First-principles data

Calculations on a (01-12) slab of AsBiHg (space group P3m1, #156) with r²SCAN+rVV10 (remark: perhaps lowered by a distortion) yield a surface energy of 0.47 J/m2. Calculations on PaPt8 (space group I4/mmm, #139) with DFT (r2SCAN) yield a bulk modulus of 241 GPa. Calculations on B2O6Pb3 (space group C2/m, #12) with r²SCAN+rVV10 yield a density of 7.54 g/cm³, an energy above competing phases of 21 meV/atom and a cohesive energy of 5.43 eV/atom. With DFT (r2SCAN), we obtain for Al4NiRh3 (space group P4/mmm, #123) a density of 7.67 g/cm³, an energy above competing phases of 13 meV/atom, a cohesive energy of 5.45 eV/atom and a states at Fermi level of 0.38 per eV per atom. Calculations on Ba2O6OsPb (space group C2/m, #12) with DFT (r2SCAN) yield a density of 8.02 g/cm³, an energy above competing phases of 49 meV/atom, a cohesive energy of 5.21 eV/atom and a states at Fermi level of 0.37 per eV per atom. Calculations on CuPt2Ti (space group P4/mmm, #123) with DFT (r2SCAN) yield a density of 14.52 g/cm³, an energy above competing phases of 142 meV/atom, a cohesive energy of 5.67 eV/atom and a states at Fermi level of 0.92 per eV per atom. Calculations on Ag3Ca4In (space group R-3m, #166) with DFT (LDA) yield a bulk modulus of 48 GPa. Calculations on Ti2Cr2C3 (space group R-3m) with DFT (r2SCAN) yield a mean surface energy of the equilibrium shape of 1.772 J/m², a flatness of the equilibrium shape of 1.25, an elongation of the equilibrium shape of 1 and a formation energy of a 5 nm particle of -0.388 eV per atom. Calculations on Bi16Ca16Mg7W (space group P1, #1) with r²SCAN+rVV10 yield a theoretical band gap of 0.43 eV. With DFT (r2SCAN), we obtain for a (100) slab of AcC2Co (space group Amm2, #38) (without spin polarization) a work function of 2.22 eV. Calculations on alpha-GeTe (space group R3m, #160) with HSEsol yield a theoretical least direct gap of 0.89 eV, a theoretical band gap with spin-orbit coupling of 0.55 eV, a density of 6.27 g/cm³ and an energy above competing phases of 18 meV/atom. When it is measured, the band gap is 0.6 eV (distorted rock salt) and the density is 6.2 g/cm³ (rhombohedral, low-temperature, experimental density). Calculations on a (221) slab of Hf3Y (space group Pm-3m, #221) with DFT (r2SCAN) yield a surface energy of 1.42 J/m2. Calculations on GaNi6Ta (space group P4/mmm, #123) with DFT (r2SCAN) yield a density of 10.87 g/cm³, an energy above competing phases of -15 meV/atom, a cohesive energy of 5.18 eV/atom and a states at Fermi level of 0.16 per eV per atom. With an optimally tuned hybrid with spin-orbit coupling, we obtain for Sc2Se4Zn (space group Fd-3m, #227) a theoretical band gap of 1.28 eV. Experimentally, it has a band gap of 1.35 eV (powder, diffuse reflectance). With r²SCAN+rVV10, we obtain for Ge2Te3 (space group R-3m, #166) an exfoliation energy of 24.4 meV/Å² and an exfoliation energy without the dispersion term of 6.16 meV/Å². Calculations on O4Sb2Sr (space group C2/m, #12) with r²SCAN+rVV10 yield a volume of 18.0 Å³/atom. Calculations on BN7Zr8 (space group Fm-3m, #225) with DFT (r2SCAN) yield a density of 7.04 g/cm³, a cohesive energy of 7.12 eV/atom and a states at Fermi level of 0.316 per eV per atom. With the study of a defect in HSE06 (with r²SCAN's lattice and size correction), we obtain for interstitial hydrogen (H_i) in Cl2FNNd2 (space group Ibam, #72) (remark: 4f levels left out) a defect's acceptor level by HSE06, above the valence-band top of 2.93 eV, a defect's deepest level by HSE06, from the nearer band edge of 0.97 eV, an interstitial hydrogen's donor level below the conduction-band bottom, by HSE06 of 0.97 eV and a formation energy of interstitial H⁺ at the valence-band top, from H2 gas, by HSE06 of -1.32 eV. Calculations on Os2ScZr (space group Fm-3m, #225) with DFT (r2SCAN) yield an energy of formation of -0.55 eV/atom. With DFT (r2SCAN), we obtain for Ag4Al6Sr (space group P-6m2, #187) a density of 5.48 g/cm³, an energy above competing phases of 17 meV/atom, a cohesive energy of 3.33 eV/atom and a states at Fermi level of 0.27 per eV per atom. Calculations on Pd2Si4Th3 (space group C2/m, #12) with DFT (r2SCAN) yield a net moment of 0.00 μB/atom. With DFT-PBEsol, we obtain for an isolated Fe impurity in Ru2YZr (space group P4/mmm, #123) a heat of solution of Fe on Ru's site of 0.76 eV, a heat of solution of Fe on Ru's site at saturation of 0.76 eV and a change of volume by one atom of Fe on Ru's site of -2.4 Å³. With r²SCAN, Reuss's bound at 300 K, we obtain for Ta5W4 (space group I4/mmm, #139) a Reuss bulk modulus at 300 K by r2SCAN of 242.7 GPa. Calculations on AgHf4N3 (space group R-3m, #166) with DFT (r2SCAN) yield a density of 12.98 g/cm³, a cohesive energy of 6.75 eV/atom and a states at Fermi level of 0.21 per eV per atom.